Computed values

crystal, space group, system, method, result, lab value
C18H4Br4N4S4, P-1, -, r²SCAN+D3(BJ), density 2.457 g/cm³; mean distance to the nearest neighbour 1.390 Å; lattice constant a 6.302 Å; lattice constant b 7.846 Å; lattice constant c 10.38 Å; mean distance from the Br site to its first shell of neighbours 1.885 Å, -
Mg2NCl, R-3m, -, r2SCAN, density 2.935 g/cm³; mean distance to the nearest neighbour 2.292 Å; lattice constant a 3.289 Å; lattice constant c 17.77 Å; mean distance from the Mg site to its 3 nearest neighbours 2.145 Å, "a = 3.299, c = 17.857 Å (powder X-ray diffraction)"
NaAg3HfS4, Imm2, -, HSE06, density 4.439 g/cm³; mean distance to the nearest neighbour 2.499 Å; lattice constant a 8.566 Å; lattice constant b 8.742 Å; lattice constant c 13.06 Å, -
Sr3PbH2, Cmcm, -, r2SCAN, density 4.753 g/cm³; mean distance to the nearest neighbour 2.608 Å; lattice constant a 9.570 Å; lattice constant b 12.38 Å; lattice constant c 5.569 Å; mean distance from the Sr site to its first shell of neighbours 2.423 Å, -
ZnMoCl6, R-3, -, r2SCAN, density 3.503 g/cm³; mean distance to the nearest neighbour 2.399 Å; lattice constant a 6.096 Å; lattice constant c 16.53 Å; mean distance from the Cl site to its 2 nearest neighbours 2.429 Å, -
ordered CsCd0.5Zn0.5F3, P4/mmm, "P4/mmm configuration, 67% heteroatomic pairs", HSE06, density 5.507 g/cm³; mean distance to the nearest neighbour 2.313 Å, -
SrPbBi4O8, Cm, -, r²SCAN+D3(BJ), density 8.410 g/cm³; mean distance to the nearest neighbour 2.132 Å; lattice constant a 19.43 Å; lattice constant b 4.337 Å; lattice constant c 5.904 Å; β of the conventional cell 92.22 °, -
ordered In0.75Ga0.25N, Pm-3m, -, r2SCAN, density 8.137 g/cm³; mean distance to the nearest neighbour 2.289 Å; lattice constant a 4.578 Å; mean distance from the Ga site to its 6 nearest neighbours 2.289 Å, -
Be5Fe, F-43m, +1.5% uniaxial strain along [001], PBEsol, density 3.421 g/cm³; mean distance to the nearest neighbour 2.152 Å; shortest distance from Be to its first shell of neighbours 2.030 Å; longest distance from Be to its first shell of neighbours 2.515 Å; mean transverse strain -0.298 %, unstrained Be5Fe (phase not stated): density = 3.289 g/cm³ (X-ray density)
strontium zinc oxide, P4/mmm, -, PBEsol, density 5.638 g/cm³; mean distance to the nearest neighbour 2.163 Å; lattice constant a 4.020 Å; lattice constant c 3.372 Å; mean distance from the Zn site to its 4 nearest neighbours 2.010 Å, -
ScHfIn4, F-43m, -, r2SCAN, density 8.401 g/cm³; mean distance to the nearest neighbour 3.042 Å; lattice constant a 8.142 Å; mean distance from the In site to its 6 nearest neighbours 2.879 Å, -
Li2SrGeS3Se, Cm, -, HSE06, density 3.322 g/cm³; mean distance to the nearest neighbour 2.395 Å; lattice constant a 7.957 Å; lattice constant b 9.280 Å; lattice constant c 6.142 Å; β of the conventional cell 129.6 °, -
K2Mg2SbBi, P4mm, -, HSE06, density 3.857 g/cm³; mean distance to the nearest neighbour 3.179 Å; lattice constant a 4.856 Å; lattice constant c 8.354 Å; mean distance from the Mg site to its 4 nearest neighbours 2.954 Å, -
Pd3GeSe5, R3, -, r2SCAN, density 7.202 g/cm³; mean distance to the nearest neighbour 2.503 Å; lattice constant a 6.595 Å; lattice constant c 14.45 Å; mean distance from the Ge site to its 3 nearest neighbours 2.494 Å, -
Sr2HfPt4Ga3, P-4m2, -, PBEsol, density 11.26 g/cm³; mean distance to the nearest neighbour 2.703 Å; lattice constant a 4.200 Å; lattice constant c 11.23 Å; mean distance from the Hf site to its 8 nearest neighbours 2.809 Å, -
Cs2NaLi2Br5, P1, P1 order, PBEsol, density 3.647 g/cm³; mean distance to the nearest neighbour 2.774 Å; lattice constant a 8.088 Å; lattice constant b 8.995 Å; lattice constant c 9.989 Å, -